Computed values

[MS2] C₄GePb₅ [No. 160]: average DOS within approximately ±0.2 eV of the Fermi level = 0.192 states/eV per atom
[DFT (PBEsol)] Cu₂O₃Si [No. 36] (remark: doubtful: it includes the strain energy of another functional's geometry): enthalpy of formation = -1.5 eV per atom
[r²SCAN+D3(BJ)] S₃Zr [No. 11], +2% (001) biaxial strain: lattice parameter a = 5.239 angstrom, unit-cell parameter b = 3.706 angstrom, unit-cell parameter c = 8.888 angstrom, volumetric mass density = 3.636 g/cm^3, mean nearest-neighbour (NN) spacing = 2.340 angstrom, shortest bond length from S to its first coordination sphere = 2.065 angstrom [observed: S3Zr (P21/m): a = 5.111, b = 3.618, c = 8.973 Å (powder XRD at room temperature, on the paper's own axes); unstrained S3Zr (monoclinic, P21/m): density 3.66 g/cm³ (298 K)]
[DFT (PBE)] ordered Sc₀.₄In₀.₄Al₀.₂N [No. 107] (remark: doubtful: the gap is so narrow that the bands may be inverted): average electron effective mass = 0.28 mₑ
[DFT (PBEsol)] IrCu2 [I4/mmm], -1.5% biaxial strain in the (110) plane (remark: doubtful): avg. in-plane stress (+ = tension) = -4.396 GPa
[DFT (PBE)] HfZrSe4, sheet, +3% biaxial strain in its plane (remark: without LO-TO splitting): top zone-centre optical mode = 223 1/cm
[HSE06@PBE] ordered W₀.₅Mo₀.₅S₁.₅Se₀.₅ [No. 8], +3% (100) biaxial strain: computed energy band gap = 0.7 eV
[DFT (PBEsol)] Ga2Al3NP4 [Cm], -0.5% biaxial strain in the (100) plane: lattice parameter a = 12.31 angstrom, unit-cell parameter b = 3.687 angstrom, unit-cell parameter c = 9.059 angstrom, volumetric mass density = 3.345 g/cm^3, mean nearest-neighbour (NN) spacing = 2.181 angstrom, shortest bond length from N to its first coordination sphere = 1.916 angstrom
[PET-MAD-S 1.6 (machine-learned potential)] ordered Zr₀.₅Ti₀.₅H [No. 6]: atomic volume = 12 Å³ per atom
[RPBE] B2 RuZr: atomic volume = 18 Å³ per atom [observed: volume 17.16 Å³/atom (diffraction)]
[DFT (PBE)] Hf2S [P63/mmc] (remark: doubtful: the average over energy may be far from the value at the Fermi level itself, and can even change the other way): average DOS within approximately ±0.2 eV of the Fermi level = 0.402 states/eV per atom
[PW91] BiRuFe2O6 [R3], at 5 GPa (remark: not the ground state): net magnetization = 0.7 μB per atom
[rVV10] S₂Ti [No. 194], uniaxial [0001] strain of -1.5% (remark: without LO-TO splitting): top zone-centre optical mode = 371 1/cm
[rev-vdW-DF2] MgO₆Sn₃Zn₂ [No. 99]: atomic volume = 17 Å³ per atom
[r2SCAN meta-GGA] ordered Sr₀.₅Ca₀.₅Zr₀.₅Ti₀.₅O₃ [No. 112]: energy relative to the ordered I4̄ structure = 14.78 meV per atom
[DFT (PBE)] LaY5O9 [Cm], -0.8% biaxial strain in the (001) plane: atomic volume = 14 Å³ per atom
[DFT (PBE)] Au₃Cd [No. 221] (remark: doubtful): mean carrier speed at the Fermi energy = 11.29 10⁵ m/s
[HSE06@PBE] In2GaAlN4 [P3m1], -0.8% biaxial strain in the (0001) plane: computed energy band gap = 1.5 eV
[r2SCAN meta-GGA] Ba₂HfNbO₆ [No. 123]: average DOS within approximately ±0.2 eV of the Fermi level = 0.244 states/eV per atom
[PBEsol0] Ga4SbAs3 [P-43m], on the lattice of In4SbAs3 (remark: doubtful: the run may have ended in a false, metastable or unconverged electronic or spin state): computed energy band gap = 0.0 eV [observed: GaAs0.75Sb0.25 (alloy, F-43m): band gap 1.08 eV (film, 300 K, photoemission)]
[WC] MgZn4O5 [I-4m2], +1% biaxial strain in the (110) plane: average electron effective mass = 0.19 mₑ
[DFT-LDA] AlBr₄Li [No. 65]: average electron effective mass = 0.31 mₑ
[SCAN] MgAl2HfO6 [R32]: average electron effective mass = 0.54 mₑ
[DFT (PBE)] cubic Laves phase Au₂Na, using the Au₂Bi cell parameters: wavenumber of the lowest-lying optical phonon at the Brillouin zone centre (negative if imaginary) = 56.84 1/cm